As measured, Sr2CoReO6 (I4/m) has a = 5.566, c = 7.951 Å (rock-salt-ordered double perovskite).
Q: What does r2SCAN meta-GGA give for double perovskite Sr2CoReO6 (remark: doubtful)?
A: The crystal density is 7.001 g/cm^3, the average nearest-neighbor distance is 2.070 Å, the unit-cell parameter a is 5.530 Å, the lattice constant c is 8.011 Å and the mean bond length between the Co site and its 6 nearest neighbours is 2.042 Å.

When Mn2P2O7 (C2/m) is measured, the density is 3.71 g/cm³ and a = 6.62, b = 8.578, c = 4.538 Å (powder, 296 K, X-ray diffraction, on the paper's own axes).
Q: What does r2SCAN meta-GGA give for thortveitite-type Mn<sub>2</sub>P<sub>2</sub>O<sub>7</sub>?
A: The crystal density is 3.750 g/cm^3, the average nearest-neighbor distance is 1.636 Å, the unit-cell parameter a is 6.621 Å, the unit-cell parameter b is 8.568 Å, the lattice constant c is 4.541 Å and the lattice parameter β (conventional cell) is 102.7 °.

Q: What does DFT (PBEsol) give for Mn2HfTeO8 (space group Cmmm)?
A: The crystal density is 6.806 g/cm^3, the average nearest-neighbor distance is 1.941 Å, the unit-cell parameter a is 6.504 Å, the unit-cell parameter b is 6.561 Å, the lattice constant c is 6.221 Å and the mean bond length between the Te site and its 6 nearest neighbours is 2.096 Å.

Task: estimate the r2SCAN meta-GGA result for AgSbO<sub>2</sub> (space group R-3m, #166).
Answer: crystal density 7.024 g/cm^3, average nearest-neighbor distance 2.050 Å, unit-cell parameter a 3.284 Å, lattice constant c 19.86 Å and mean bond length between the Ag site and its 6 nearest neighbours 2.330 Å